ordered AlP0.5As0.25Sb0.25 (Pmm2) by HSE -> volume 23.1 A^3/atom
Mo5Hf (P4/mmm) by optB88-vdW -> volume 16.5 A^3/atom
Co2P2O7 (C2/m) by HISS -> lowest optical phonon frequency at Γ (imaginary shown as negative) 103.1 cm-1
alpha-PbO2-type SiO2 by GGA-PBEsol -> volume 7.7 A^3/atom [measured: SiO2 (P3221): volume 12.55 Å³/atom (diffraction)]